First-principles data

| Formula | Space group | Functional | Remark | Result | measured |
|---|---|---|---|---|---|
| TiO2 | P2_1/c | DFT-r2SCAN | - | volume 10 Å³ per atom | TiO2 (P42/mnm): volume = 10.40 Å³/atom (diffraction) |
| BaFeIO6 | P312 | DFT-r2SCAN | - | magnetic moment 0.0 μB/atom | - |
| LiTcO4 | P21/c | DFT-r2SCAN | - | heat of formation -1.8 eV per atom | - |
| C3O3N3Cl3 | R32 | DFT-HSE06 | - | computed minimum direct band gap 4.96 eV | - |
| RbNaCdO2 | I-4m2 | DFT-r2SCAN | - | magnetic moment 0.0 μB/atom | - |
| Mg6Ni8Zn8Ge7 | Fm-3m | DFT-r2SCAN | - | heat of formation -0.1 eV per atom | - |
| YZn3P3 | R3m | r2SCAN+rVV10 | - | heat of formation -0.7 eV per atom | - |
| LiNiCrO4 | Imma | r2SCAN+U | - | density 4.47 g/cm^3; formation energy with respect to competing phases 70 meV per atom; density of states at the Fermi energy 0.24 per eV per atom | - |
| Li3Y2AsP2 | R3m | DFT-r2SCAN | - | volume 18 Å³ per atom | - |
| Cu2Mg2Se2S | P3m1 | HSEsol | - | magnetic moment 0.0 μB/atom | - |
| CuBe3S4 | P-4m2 | the RPA on formation and cohesion (on PBEsol's orbitals) | - | RPA formation energy -0.98 eV per atom; RPA cohesive energy 3.92 eV per atom | - |
| Fe15MoO24 | P1 | r2SCAN+U | - | heat of formation -1.7 eV per atom | - |
| LiGeI3 | P3m1 | r2SCAN+D4 | - | computed VBM–CBM gap 1.9 eV | - |
| TiNF | Pmmn | DFT-HSE06 | - | heat of formation -2.4 eV per atom | - |
| Rb2SrOs2O7 | I4/mmm | DFT-r2SCAN | - | density 7.30 g/cm^3; cohesive energy 5.02 eV per atom | - |
| Ba3Pb4Te5Se2 | I4/mmm | r2SCAN+rVV10 | - | heat of formation -1.2 eV per atom | - |
| Cs2KAcI6 | R3 | r2SCAN+rVV10 | - | volume 52 Å³ per atom | - |
| Ba2FeRuO6 | R3m | DFT-r2SCAN | - | volume 13 Å³ per atom | - |
| UTa4N5 | R-3m | DFT-r2SCAN | - | density 15.20 g/cm^3; formation energy with respect to competing phases 83 meV per atom; cohesive energy 7.45 eV per atom; density of states at the Fermi energy 0.36 per eV per atom | - |
| RbBi2F7 | C2/m | r2SCAN+rVV10, harmonic | - | r2SCAN-calculated lowest optical vibrational frequency at Γ (minus sign for imaginary modes) 40 cm⁻¹; r2SCAN frequency of the highest-lying Γ phonon before the LO-TO correction 478 cm⁻¹; softest cell-doubling zone-boundary phonon in r2SCAN (imaginary frequencies given as negative) -61 cm⁻¹; r2SCAN most negative phonon frequency (0 if no imaginary modes) -61 cm⁻¹; highest lattice vibrational frequency from the r2SCAN meta-GGA 488 cm⁻¹ | - |
| TlPb2ScS4 | Cmmm | PBEsol, harmonic | - | lowest non-acoustic phonon frequency at Γ using the PBEsol functional (negative values denote imaginary modes) 37 cm⁻¹; PBEsol wavenumber of the highest mode at q = 0 with no LO-TO correction 259 cm⁻¹; lowest cell-doubling zone-boundary phonon frequency from PBEsol (imaginary frequencies given as negative) 17 cm⁻¹; largest imaginary phonon frequency from PBEsol (shown as negative, 0 if none) 0 cm⁻¹; maximum phonon frequency (PBEsol) 292 cm⁻¹; average phonon frequency (PBEsol) 139 cm⁻¹ | - |
| Cs3Mo3Se4 | P6_3/m | DFT-r2SCAN | - | volume 38 Å³ per atom | - |
| EuClF | P4/nmm | r2SCAN+rVV10 | the magnetic order is undecided | largest site-resolved magnetic moment 6.76 μB; saturation magnetization 1.43 T; energy of the lowest non-ferromagnetic order relative to the ferromagnetic state 0.0 meV per magnetic atom | - |
| Cs3Pb3Bi | R3c | r2SCAN with spin-orbit coupling | - | valence-band-edge spin splitting calculated with r²SCAN 85 meV; r2SCAN-calculated Rashba SOC parameter α of the VB edge 0.56 eV Å; r²SCAN spin-splitting energy ΔE at the CBM 163 meV; Rashba parameter at the conduction band minimum (r2SCAN) 0.53 eV Å; uniaxial spin fraction at the CB edge (r2SCAN) 50 % | - |
| Tl2SiKrF6 | I4/mmm | DFT-r2SCAN | - | density 5.65 g/cm^3; cohesive energy 3.97 eV per atom | - |
| CaEuSi2N4 | I-4 | DFT-r2SCAN | - | bulk modulus 149 GPa | - |
| LaNi | Cmcm | DFT-r2SCAN | - | heat of formation -0.3 eV per atom | formation enthalpy = -49.6 kJ/mol (CrB type) |
| Cs2V2HBr5 | Ama2 | DFT-r2SCAN | - | largest site-resolved magnetic moment 1.88 μB; saturation magnetization 0.00 T; energy of the lowest non-ferromagnetic order relative to the ferromagnetic state -164 meV per magnetic atom | - |
| Y2ScIr | P2_1/c | DFT-r2SCAN | - | Bader charge on Ir -3.26 e | - |
| Sr2IrH5 | I4mm | DFT-HSE06 | - | computed VBM–CBM gap 1.2 eV | - |
| tetrarooseveltite (BiAsO4) | - | DFT-PBE | - | magnetic moment 0.0 μB/atom | - |
| Er3Ir11B4 | Cmmm | DFT-PBE | - | bulk modulus 240 GPa | - |